DFT results

TiTaO4 [I4_1/a] was studied in r2SCAN+U, where its calculated minimum direct energy gap equals 1.17 eV. Lu5Cu3O12 [P1] was studied in r2SCAN+U, where its calculated E_g equals 0.49 eV. Within r2SCAN, Hf5Ti2B2 [Pmma] is found to have a density of 10.79 g/cm3, a signed distance to the hull of all other phases (positive above) of 33 meV/atom, a cohesive energy of 6.31 eV/atom and a density of states at the Fermi level of 0.50 per eV per atom. Within r2SCAN, HfWRu [I4mm] is found to have a maximum on-site magnetic moment of 0.21 Bohr magnetons, a μ_0M of 0.04 T, a Fermi-level spin polarization magnitude of 42 % and an energy advantage of parallel spin alignment over the best alternative arrangement of 4.3 meV per magnetic atom. Sr5VSb4 [P-1] was studied in r2SCAN, where its maximum on-site magnetic moment equals 1.72 Bohr magnetons, its μ_0M equals 0.01 T, its Fermi-level spin polarization magnitude equals 3 % and its energy advantage of parallel spin alignment over the best alternative arrangement equals -102 meV per magnetic atom. RbLiMnTe2 [I-4m2] was studied in r2SCAN+rVV10, where its magnetic moment per atom equals 0.00 μ_B/atom. Within PBEsol+DMFT at 600 K with a fixed double counting, Ti3CrCo4Si4 [P-62m] is found to have a share of the density of states projected onto magnetic ions at the poorer gap edge in dynamical mean-field theory (0 if there is no gap or a wide band sets it) of 0.00 %. The (011) facet of As4Te4 [P2_1/c] was studied in r2SCAN+rVV10, where its surface energy γ equals 0.22 J/m2. Within r2SCAN, CaBe2As2 [P-3m1] is found to have a B_0 of 75 GPa. Within r2SCAN, lautite (CuAsS) is found to have a ΔE_f of -0.24 eV/atom. Experiment gives it a formation enthalpy of -64.3 kJ/mol (at 298 K, by electromotive force measurements). Within r2SCAN, Cu4Si3 [P-4m2] is found to have a density of 5.89 g/cm3, a signed distance to the hull of all other phases (positive above) of 57 meV/atom, a cohesive energy of 4.23 eV/atom and a density of states at the Fermi level of 0.21 per eV per atom. Within r2SCAN, Pd3Tl [P6_3/mmc] is found to have a shear elastic modulus of 36 GPa and a modulus of elasticity in tension of 100 GPa. Within r2SCAN, SrZnS2 [Pca2_1] is found to have a density of 3.76 g/cm3, a signed distance to the hull of all other phases (positive above) of 39 meV/atom and a cohesive energy of 3.98 eV/atom. Ru2CuSn [P2_1/m] (without spin polarization) was studied in r2SCAN, where its average volume per atom equals 15.4 A^3/atom. Within r2SCAN, CuHfVO5 [P-3m1] is found to have a magnetic moment per atom of 0.00 μ_B/atom. Within r2SCAN+rVV10, C3HBN [P-3m1] is found to have a shear elastic modulus of 103 GPa and a modulus of elasticity in tension of 248 GPa. Within r2SCAN+rVV10, Sb2SiS5 [P-1] is found to have a ΔE_f of -0.47 eV/atom. Mg2VSe4F [P2_1/m] was studied in r2SCAN+rVV10, where its average volume per atom equals 19.5 A^3/atom. Within r2SCAN+rVV10, V2MoSe6 [C2/m] is found to have a magnetic moment per atom of 0.00 μ_B/atom. LiSi2N3 [Pbcn] was studied in HSE06, where its average volume per atom equals 9.7 A^3/atom. Mg2Al4ZrSiN8 [P1] was studied in r2SCANh, where its average volume per atom equals 11.2 A^3/atom. VWS8 [P1] was studied in r2SCAN+D4, where its shear elastic modulus equals 14 GPa and its modulus of elasticity in tension equals 36 GPa. Within HSE06, KZnP [P6_3/mmc] is found to have a calculated minimum direct energy gap of 1.77 eV. BaInNb2N5 [Cmcm] was studied in r2SCAN, where its ΔE_f equals -0.81 eV/atom. CrNb5O6 [I4/mmm] was studied in r2SCAN, where its maximum on-site magnetic moment equals 2.04 Bohr magnetons, its μ_0M equals 0.00 T, its Fermi-level spin polarization magnitude equals 0.00 % and its energy advantage of parallel spin alignment over the best alternative arrangement equals -12.6 meV per magnetic atom. Within r2SCAN+rVV10, Y2Pt2Te5 [P2_1/m] is found to have a density of 7.44 g/cm3, a signed distance to the hull of all other phases (positive above) of 76 meV/atom, a cohesive energy of 4.75 eV/atom and a density of states at the Fermi level of 0.25 per eV per atom. Within PBEsol, SrFe4C3 [P4/mmm] is found to have a density of 6.55 g/cm3, a signed distance to the hull of all other phases (positive above) of 121 meV/atom and a density of states at the Fermi level of 0.57 per eV per atom. RuRhInSb4 [P4mm] was studied in r2SCAN+rVV10, where its density equals 8.38 g/cm3, its signed distance to the hull of all other phases (positive above) equals 245 meV/atom, its cohesive energy equals 3.89 eV/atom and its density of states at the Fermi level equals 0.39 per eV per atom. Within PET-OMat, harmonic, on a structure that the potential relaxed and DFT didn't, SrCuS2O6 [P2_1] is found to have a lowest zone-center optical phonon frequency (MLIP, imaginary shown as negative) of 21 cm-1, a maximum phonon frequency at Γ from a machine-learned interatomic potential (no NAC) of 1167 cm-1, a lowest cell-doubling zone-boundary phonon frequency (MLIP, imaginary modes shown as negative) of 11 cm-1, a largest imaginary phonon frequency from a machine-learning potential (given as negative, 0 if none) of 0 cm-1, a highest phonon frequency from a machine-learned interatomic potential of 1167 cm-1 and a MLIP-predicted mean phonon wavenumber of 418 cm-1. Within r2SCAN+U+rVV10, FeSbO3 [R3m] is found to have a magnetic moment per atom of 0.00 μ_B/atom. Within r2SCAN, TaFeAl2 [P4/nmm] is found to have a density of 8.03 g/cm3, a signed distance to the hull of all other phases (positive above) of 183 meV/atom, a cohesive energy of 5.11 eV/atom and a density of states at the Fermi level of 0.54 per eV per atom. ScMoSbO6 [Cmmm] was studied in r2SCAN+rVV10, where its calculated minimum direct energy gap equals 0.44 eV.